DFT results

1. As1 Mg1 Na1 (space group #129), pressurized to 0.5 GPa: DFT-PBEsol (remark: without LO-TO splitting) ω_max(Γ) 314 cm⁻¹
2. zinc-blende ZnS (space group F-43m), +2% biaxial strain in the (111) plane, other dimensions held: WC (remark: without LO-TO splitting) ω_max(Γ) 273 cm⁻¹; vs measured: unstrained ZnS (F-43m): highest zone-centre phonon 276.9 cm⁻¹ (inelastic neutron scattering at room temperature)
3. As2 Ga3 In1 Sb2 (space group #35), +2% (001) biaxial strain, out-of-plane dimension fixed: SevenNet-0 (machine-learned potential) (remark: without LO-TO splitting) ω_max(Γ) 188 cm⁻¹
4. Al2 Ga1 In1 P4 (space group #25): DFT-PBEsol (remark: without LO-TO splitting) ω_max(Γ) 431 cm⁻¹
5. ordered CdSe0.25Te0.75 (space group #156), +2% (0001) biaxial strain, out-of-plane dimension fixed: DFT-PBE (remark: without LO-TO splitting) ω_max(Γ) 166 cm⁻¹
6. ZnO (space group F-43m), -1.5% uniaxial strain along [111]: PET-OMat-S (machine-learned potential) (remark: without LO-TO splitting) ω_max(Γ) 367 cm⁻¹; vs measured: unstrained ZnO (P63mc): highest zone-centre phonon 551.7 cm⁻¹ (single crystal, 10 K, inelastic neutron scattering)
7. Ga1 In2 La1 O6 (space group #146): DFT-PBE (remark: without LO-TO splitting) ω_max(Γ) 590 cm⁻¹
8. Sr2TiRuO6 (space group I4/m): MACE-MPA-0 (machine-learned potential) (remark: without LO-TO splitting) ω_max(Γ) 697 cm⁻¹
9. InTe, sheet: DFT-PBEsol (remark: without LO-TO splitting) ω_max(Γ) 205 cm⁻¹
10. As2 B1 Sc1 (space group #156): DFT (LDA) (remark: without LO-TO splitting) ω_max(Γ) 636 cm⁻¹
11. D022 NbAl3 (space group #139), uniaxially strained by +3.6% along [001]: DFT-PBEsol (remark: without LO-TO splitting) ω_max(Γ) 361 cm⁻¹
12. A15 V3Si (space group #223): PET-OMAD-S (machine-learned potential) (remark: without LO-TO splitting) ω_max(Γ) 353 cm⁻¹